DFT results

Crystal, Space group, System, Theory, Remark, Result, experiment
trigonal HgZn₅Te₆, P3m1, "neutral Te vacancy (site 4 of 6), 36-atom simulation cell, with respect to the elemental phases", DFT (r2SCAN), -, defect formation energy 1.53 eV, -
phi-AgIn2, I4/mcm, "W substituting for Ag, 1 in 8", DFT (r2SCAN), -, substitution energy 2.36 eV, -
orthorhombic SrCa₂Zn₂(100), Cmmm, film thickness 8.8 Å, PBEsol+D3(BJ), doubtful: it includes the strain energy of another functional's geometry, surface energy 0.86 J/m2, -
VPd7, I4/mmm, "(100) surface, 3.9 Å film", HSEsol, -, work function 4.84 eV, -
rhombohedral ScPd₄Ga₂Al, R3̄m, -, hybrid DFT (HSE06), doubtful: it includes the strain energy of another functional's geometry, energy of formation -0.97 eV/atom, -
tetragonal La₄CoPd₃Ge₄N₄, I4̄2m, -, DFT (r2SCAN), -, density 7.774 g/cm³; mean distance to the nearest neighbour 2.156 Å; lattice constant a 5.578 Å; lattice constant c 17.58 Å; mean distance from Pd to its 8 nearest neighbours 2.628 Å; mean distance from Co to its 8 nearest neighbours 2.563 Å, -
VCr2AlB4, Pmmm, "W substituting for Cr, 1 in 8", DFT-PBEsol, -, density of states within about 0.4 eV of the Fermi level 0.378 states/eV per atom, -
Cd2HgZnTe4, R3m, "Al substituting for Hg, 1 in 4", optB88-vdW, doubtful: it includes the strain energy of another functional's geometry, substitution energy -0.48 eV, -
hexagonal Sc₄InBiN₂(112̄0), P6̄m2, film thickness 6.6 Å, r2SCAN+SOC, doubtful: it includes the strain energy of another functional's geometry, surface energy 1.21 J/m2, -
Sc2MoSi2, P4/mbm, -, hybrid DFT (HSE06), -, density of states within about 0.2 eV of the Fermi level 0.378 states/eV per atom, -
orthorhombic Co₄Ni(010), Immm, film thickness 7.0 Å, HSE12s, "doubtful: the cells may be in different spin or electronic states, so their differences needn't come from the stated change", net moment 1.81 μB/atom, -
CsBH4, F-43m, "(001) surface, 7.2 Å film", DFT-PBEsol, -, calculated band gap 5.47 eV, -
In3Ga2P2Sb3, Cm, "neutral Ga-on-P antisite (next to 4 In), 30-atom cell", DFT (r2SCAN), "doubtful: the moment doesn't fit the electron count, so bands are partly filled on this k-mesh", net spin moment of the cell 0.759 μB; largest spin moment on one atom 0.114 μB, -
low quartz (SiO₂), -, "(0001)-oriented surface, film thickness 7.3 Å", HSE06@PBE, -, calculated smallest direct gap 5.684 eV, "bulk SiO2 (P42/mnm): optical gap = 8.75 eV (single crystal, 290 K, optical absorption threshold)"
trigonal Nb₄Mo₃Ru₂, P3̄m1, -, DFT-PBEsol, -, energy of formation -0.15 eV/atom, -
monoclinic HgIn₂PbI₃Cl, Cm, -, optPBE-vdW, doubtful: it includes the strain energy of another functional's geometry, energy of mixing from HgIn2PbCl4 and HgIn2PbI4 in the C2/m structure 4.190 meV/atom, -